{"compound": "9R-RuBaO3", "space_group": "R-3m", "system": "Mg substitutional on Ru (site 2 of 2), substitution level 1/6", "method": "DFT-r2SCAN", "substitution energy [eV]": -3.0}
{"compound": "Zn3Cd4MgS8", "space_group": "P3m1", "system": "In substitutional on Zn (site 3 of 3), 11.1% In doping", "method": "SCAN+rVV10", "calculated widest gap near the Fermi level [eV]": 1.324, "calculated gap between filled and empty levels [eV]": 0.000}
{"compound": "IrY2Si2", "space_group": "P4/mbm", "system": "(100) surface plane, film thickness 12.9 Å", "method": "DFT-HSE06", "density of states within about 0.2 eV of the Fermi level [states/eV per atom]": 0.477}
{"compound": "Sr2AsBr", "space_group": "I41/amd", "method": "DFT-r2SCAN", "electron effective mass [m_e]": 0.39}
{"compound": "Al6CuNiPt2", "space_group": "P3m1", "system": "(11-20) surface plane, film thickness 4.1 Å", "method": "DFT (LDA)", "remark": "doubtful", "density of states within about 0.2 eV of the Fermi level [states/eV per atom]": 0.457}
{"compound": "Ir", "system": "substitutional Ag dopant, 6.25% Ag doping", "method": "DFT-PBEsol", "density of states within about 0.4 eV of the Fermi level [states/eV per atom]": 0.945}
{"compound": "Zn2Cd2MgSe5", "space_group": "R3m", "system": "(11-20) surface plane, film thickness 8.3 Å", "method": "HSE03", "calculated band gap [eV]": 2.5}
{"compound": "Sn3HgSbP", "space_group": "P21/m", "system": "(010) surface plane, film thickness 7.9 Å", "method": "DFT-HSE06", "calculated band gap [eV]": 0.0}
{"compound": "NiIrCaP2", "space_group": "I-4m2", "method": "DFT-PBEsol", "remark": "without LO-TO splitting", "highest zone-center phonon [cm-1]": 381}
{"compound": "CoCaF5", "space_group": "C2/c", "method": "LDA+U", "remark": "not the ground state", "largest spin moment on one atom [μB]": 3.193}
{"compound": "EuC2", "space_group": "I4/mmm", "system": "(100) surface plane, film thickness 7.6 Å", "method": "HISS", "remark": "doubtful: it includes the strain energy of another functional's geometry", "surface energy [J/m2]": 0.9}
{"compound": "LiCdBO3", "space_group": "P-1", "method": "r2SCAN+D4", "volume [Å³/atom]": 11, "experiment": "volume 10.99 Å³/atom (diffraction)"}
{"compound": "Al2In3Ti3", "space_group": "P-62m", "system": "(10-10) surface plane, film thickness 12.8 Å", "method": "DFT-PBEsol", "density of states within about 0.2 eV of the Fermi level [states/eV per atom]": 0.746}
{"compound": "Ge7Si", "space_group": "Pm", "method": "DFT-HSE06", "calculated widest gap near the Fermi level [eV]": 0.553, "calculated gap between filled and empty levels [eV]": 0.553}
{"compound": "AsP", "space_group": "C2/m", "system": "nanosheet, N = 5 layers", "method": "DFT-PBEsol", "remark": "doubtful", "work function [eV]": 4.5}
{"compound": "Ti3NbC2N2", "space_group": "Pm", "method": "OFR2", "density of states within about 0.4 eV of the Fermi level [states/eV per atom]": 0.361}
{"compound": "Ni2CuGeO6", "space_group": "R3", "method": "DFT-HSE06", "remark": "doubtful", "largest spin moment on one atom [μB]": 1.711}
{"compound": "Al3RhMg3Si2", "space_group": "P-62m", "system": "(10-10) surface plane, film thickness 5.8 Å", "method": "DFT-r2SCAN", "surface energy [J/m2]": 1.1}
{"compound": "VZnO3", "space_group": "Cmcm", "system": "(010) surface plane, film thickness 20.3 Å", "method": "BEEF-vdW", "magnetic moment [μB/atom]": 0.2}
{"compound": "CuScRa2O4", "space_group": "P4/mmm", "system": "Mn substitutional on Sc, substitution level 1/4", "method": "r2SCAN+rVV10", "net spin moment of the cell [μB]": 4, "largest spin moment on one atom [μB]": 3.440}
{"compound": "AgTi3", "space_group": "P4/nmm", "system": "(100) surface plane, film thickness 5.7 Å", "method": "DFT-PBEsol", "calculated band gap [eV]": 0.0}
{"compound": "ordered Ge1.5Si1.5N4", "space_group": "R3", "system": "Ga substitutional on Ge, substitution level 1/6", "method": "MACE-MPA-0+D3(BJ) (machine-learned potential)", "substitution energy [eV]": 0.1}
{"compound": "GaCoY", "space_group": "P-62m", "system": "(10-10) surface plane, film thickness 6.0 Å", "method": "HSE12s", "remark": "doubtful: it includes the strain energy of another functional's geometry", "surface energy [J/m2]": 1.5}
{"compound": "ScF3", "space_group": "Pm-3m", "method": "DFT-HSE06", "lattice constant a [Å]": 4.034, "experiment": "a = 4.01 Å (cubic, A-site-vacant perovskite)"}